monoclinic potassium bismuth copper bromide KBiCuBr5 (C2/c) | r²SCAN+rVV10 | number of electrons in occupied 3p states per K atom: 6.0 | normalized first moment of the occupied K 3p projected density of states about the VBM: -13.57 eV | number of electrons in occupied 6s states per Bi atom: 2.0 | normalized first moment of the occupied Bi 6s projected density of states about the VBM: -10.79 eV | number of electrons in occupied 6p states per Bi atom: 2.0 | number of electrons in occupied 3d states per Cu atom: 9.8
tetragonal palladium platinum bismuth phosphide PdPt7Bi2P2 (I4/mmm) | r2SCAN | elastic modulus c11: 210 GPa | elastic modulus c12: 149 GPa | elastic modulus c13: 109 GPa | elastic modulus c33: 227 GPa | elastic modulus c44: 35.2 GPa | elastic modulus c66: 87.5 GPa
rhombohedral titanium diselenide (TiSe2) (R-3m) | r²SCAN+rVV10 | elastic modulus c11: 113 GPa | elastic modulus c12: 25.3 GPa | elastic modulus c13: 10.2 GPa | elastic modulus c33: 39.4 GPa | elastic modulus c44: 4.6 GPa | elastic modulus c14: -1.0 GPa
orthorhombic CuGaSeS (I2_12_12_1) | HSE06 | calculated band gap: 1.74 eV [lab value: CuGaSeS (I-42d): band gap = 2.08 eV (experimental value quoted from Samanta)]
monoclinic niobium selenide Nb7Se12 (C2/m) | r²SCAN+rVV10 (remark: metallic, and in good metals electrons carry most of the heat) | Pugh's ratio B/G: 1.94 | speed of longitudinal sound waves: 3.89 km/s | transverse sound velocity: 2.15 km/s | vm: 2.40 km/s | Debye characteristic temperature: 257 K | κph,min: 0.59 W m-1 K-1
monoclinic Pb5TeO8 (P2_1/c) | r2SCAN | calculated smallest direct band-gap energy Eg,dir: 2.79 eV | calculated band gap in the presence of spin-orbit coupling: 2.42 eV
tetragonal Nb-Fe-Pd compound NbFe2Pd9 (P4/mmm) | r2SCAN | calculated band gap: 0.00 eV
orthorhombic lanthanum palladium silicide LaPdSi2 (Cmcm) | r2SCAN (remark: metallic, and in good metals electrons carry most of the heat) | Pugh's ratio B/G: 2.02 | speed of longitudinal sound waves: 5.38 km/s | transverse sound velocity: 2.94 km/s | vm: 3.28 km/s | Debye characteristic temperature: 361 K | κph,min: 0.86 W m-1 K-1
orthorhombic Sc-Ir-Al compound ScIrAl (Pnma) | r2SCAN | compression modulus: 146 GPa
monoclinic indium aluminum chromium selenide InAl2CrSe6 (C2/c) | r2SCAN | V/N: 23.6 A^3/atom
BaRhAgSb2 (P4/nmm) | r²SCAN+rVV10 | ε1 at 633 nm: -1.5 | imaginary part of the dielectric function at 633 nm: 8.1
monoclinic C8H6Br4 (P2_1/c) | r²SCAN+SOC | r2SCAN-calculated gap including spin-orbit effects: 3.35 eV
monoclinic Mg2Te2O7 (Cm) | r²SCAN shifted to the HSE06 gap | energy at which direct absorption first reaches 1 per micrometre: 4.72 eV | calculated excess of the optical onset over the energy gap: 0.23 eV | energy at which direct absorption first reaches 10 per micrometre: 4.84 eV | direct-transition absorption coefficient α(589 nm): 0.00 per μm | maximum theoretical PV efficiency for a 0.5-micrometer-thick absorber (direct absorption only): 0.0 %
AgGa4Al5 (C2/m) | r2SCAN | interband part of Im ε(ω) at a photon energy of 3 eV: 7.5 | interband part of Im ε(ω) at a photon energy of 5 eV: 1.4
orthorhombic Ni2(O3)(SO4) (Pmn2_1) | r²SCAN+U | electron effective mass me* along the c direction: 3.8 m_e | electron effective mass along a: 4.5 m_e | electron effective mass along b: 27 m_e
CuAuAl2Te4 (Pmn21) | r²SCAN+rVV10 | number of electrons in occupied 3d states per Cu atom: 9.8 | normalized first moment of the occupied Cu 3d projected density of states about the VBM: -2.31 eV | number of electrons in occupied 5d states per Au atom: 9.8 | normalized first moment of the occupied Au 5d projected density of states about the VBM: -3.96 eV | number of electrons in occupied 3p states per Al atom: 1.8 | number of electrons in occupied 5s states per Te atom: 1.7
trigonal TeSe2 (P-3m1) | r²SCAN+rVV10 | electric field gradient Vzz at Te: 2.52 ×10²¹ V/m² | Te-site field-gradient asymmetry parameter: 0.00 | electric field gradient Vzz at Se: 2.35 ×10²¹ V/m² | Se-site field-gradient asymmetry parameter: 0.00
Bi2V3(PO4)6 (P1) | r²SCAN+U shifted to the HSE06 gap | refractive index for 589 nm light polarised at an angle of 15° to the a-axis: 1.97 | index of refraction at 42° to the b-axis for a wavelength of 589 nm: 2.02 | refractive index at 18° from [001] at a wavelength of 589 nm: 2.18
rhombohedral titanium tin carbide Ti5Sn2C3 (R-3m) | r2SCAN | mean Bader effective charge QB of Ti: 1.56 e | mean Bader effective charge QB of Sn: -0.87 e | mean Bader effective charge QB of C: -2.02 e
C6H12O6 (P-1) | HSE06 | calculated smallest direct band-gap energy Eg,dir: 7.16 eV | calculated band gap in the presence of spin-orbit coupling: 7.06 eV
orthorhombic CuPS (Pnma) | r2SCAN | electric field gradient Vzz at Cu: 1.57 ×10²¹ V/m² | Cu-site field-gradient asymmetry parameter: 0.26 | unsigned quadrupole coupling constant (QCC) of Cu: 8.36 MHz | highest pure quadrupole resonance frequency of copper: 4.23 MHz | electric field gradient Vzz at P: -8.76 ×10²¹ V/m² | P-site field-gradient asymmetry parameter: 0.25
tetragonal Fe-Co compound Fe3Co (I4/mmm) | r2SCAN | wavelength of the dip in reflectivity: 410 nm | R_min at the reflectivity dip: 50 %
CeCm4O10 (I4/mmm) | r2SCAN | intensity reflection coefficient at 450 nm: 16 % | intensity reflection coefficient at 550 nm: 21 % | intensity reflection coefficient at 633 nm: 19 % | intensity reflection coefficient at 650 nm: 19 %
monoclinic Sc6SiP2Se3 (C2/m) | r2SCAN | mean Bader effective charge QB of Sc: 1.65 e | mean Bader effective charge QB of Si: -1.91 e | mean Bader effective charge QB of P: -1.88 e | mean Bader effective charge QB of Se: -1.41 e
hexagonal CsCeSeS (P-6m2) | r²SCAN+rVV10 | net magnetization: 0.088 T
zinc-blende InP (F-43m) | r²SCAN+rVV10 | G: 33.9 GPa | Young's modulus of elasticity: 87.7 GPa | negative ratio of transverse to axial strain: 0.29 | volumetric mass density: 4.75 g cm⁻³ | bulk modulus under hydrostatic loading: 70.7 GPa | Ranganathan–Ostoja-Starzewski anisotropy index: 0.70 [lab value: shear modulus = 33 GPa, Young's modulus = 86 GPa, Poisson's ratio = 0.369 (zincblende, 300 K, stress and strain within {111} plane; derived from measured elastic constants, ultrasonic wave velocity), density = 4.79 g/cm³ (cubic), bulk modulus = 71.1 GPa]
LiAu3 (Pm-3m) | r2SCAN | mean Bader effective charge QB of Li: 0.88 e | mean Bader effective charge QB of Au: -0.29 e
Na2MnFe2(PO4)3 (C2/c) | r²SCAN+U | number of electrons in occupied 3d states per Mn atom: 5.2 | normalized first moment of the occupied Mn 3d projected density of states about the VBM: -2.83 eV | number of electrons in occupied 3d states per Fe atom: 5.9 | normalized first moment of the occupied Fe 3d projected density of states about the VBM: -5.52 eV | number of electrons in occupied 3p states per P atom: 1.0 | normalized first moment of the occupied P 3p projected density of states about the VBM: -6.81 eV
rhombohedral cesium lead plutonium oxide CsPb2PuO6 (R3) | r²SCAN shifted to the HSE06 gap | calculated excess of the optical onset over the energy gap: 0.08 eV | energy at which direct absorption first reaches 10 per micrometre: 3.29 eV | direct-transition absorption coefficient α(589 nm): 0.00 per μm | maximum theoretical PV efficiency for a 0.5-micrometer-thick absorber (direct absorption only): 11.8 %
tetragonal mercury indium aluminum telluride HgInAlTe4 (I-4) | r²SCAN+rVV10 | average QTAIM atomic volume of Hg: 29.0 Å3 | average QTAIM atomic volume of In: 24.4 Å3 | average QTAIM atomic volume of Al: 8.6 Å3 | average QTAIM atomic volume of Te: 43.0 Å3
Fr2LiTlBr6 (Fm-3m) | r²SCAN+rVV10 | NN Li–Br separation: 2.73 Å | NN Tl–Br separation: 2.76 Å | NN Fr–Br separation: 3.88 Å
KLiBaCl4 (P21/m) | r²SCAN+rVV10 shifted to the HSE06 gap | n(0): 1.68 | electronic dielectric constant: 2.81 | refractive index at 589 nm: 1.70 | long-wavelength Δn: 0.026 | optical anisotropy Δn (589 nm): 0.028 | Abbe value: 47